Rh7W (Fm-3m) was studied in HSE06, where its E_f equals -0.14 eV atom⁻¹.
Within rev-vdW-DF2, Hf4C2SbTe (P-6m2) is found to have a mean atomic volume of 17.5 Å^3/atom.
Nb3HfCN2 (Imm2) was studied in HSE06, where its electronic density of states near the Fermi level (within about 0.2 eV) equals 0.369 states/eV per atom.
zincblende Si0.5Ge0.5 (biaxially strained by +2.4% in the (110) plane, cell otherwise fixed) was studied in GFN1-xTB (tight binding), where its E_strain equals 13.76 meV per atom and its mean in-plane stress σ∥ (positive = tensile) equals 3.696 GPa.
Within PBEsol, Al4As3Bi (P-43m) is found to have a frequency of the lowest Γ-point optical mode (negative values denote imaginary frequencies) of 63.76 cm-1.
Within PBEsol, Co3Ru3MoTi (P4mm) (remark: without LO-TO splitting) is found to have a highest phonon wavenumber at q = 0 (without LO–TO splitting) of 247 cm-1.
Al2B3As3Sb2 (Imm2) was studied in MACE-MPA-0 (machine-learned potential) (remark: doubtful: it relaxed to a cell whose proportions differ from the given one's by over 8%), where its mean atomic volume equals 18.9 Å^3/atom.
Al7N4Sb3 (R3m) was studied in r²SCAN, where its theoretical electronic band gap equals 0.00 eV.
Within PBEsol, CuNiSr2Sb2 (P-6m2) is found to have a single-crystal elastic constant C33 of 73.03 GPa, a single-crystal elastic constant C44 of 31.22 GPa, a Hill-averaged Poisson ratio of 0.277, a longitudinal wave velocity of the polycrystalline aggregate of 4.069 km s⁻¹, a polycrystalline shear wave velocity of 2.261 km s⁻¹ and an elastic-constant Debye temperature TD of 256.8 K.
Rh2Ru4TiTa (P4/mmm) was studied in BEEF-vdW, where its mean atomic volume equals 14.6 Å^3/atom.
Bi2ScYO8 (P2) was studied in LDA, where its effective mass of electrons equals 0.36 m_0.
Within r²SCAN, ordered In0.25Al0.75As0.75Sb0.25 (P3m1) (remark: without LO-TO splitting) is found to have a highest phonon wavenumber at q = 0 (without LO–TO splitting) of 375 cm-1.
Experiment gives Au4V (I4/m) an ordered moment of 1 μB (for V, pulsed-field magnetization). Au4V (C2/m) was studied in LDA, where its electronic density of states near the Fermi level (within about 0.4 eV) equals 0.821 states/eV per atom and its largest local spin magnetic moment μ_spin equals 1.901 μ_B.
KRbCsSb (F-43m) was studied in PBEsol, where its effective mass of electrons equals 0.13 m_0.
GaNiPt2 (P4/mmm) (applied [001]–[100] shear of +2.25%) was studied in HSE06 (remark: doubtful: the cells may be in different spin or electronic states, so their differences needn't come from the stated change), where its electronic density of states near the Fermi level (within about 0.2 eV) equals 0.248 states/eV per atom, its degree of spin polarisation around EF equals -31.67 %, its largest local spin magnetic moment μ_spin equals 0.970 μ_B and its E_strain equals -23.46 meV per atom.
Within PBEsol, Zn4CuLiLa2 (Amm2) is found to have a mean atomic volume of 18.8 Å^3/atom.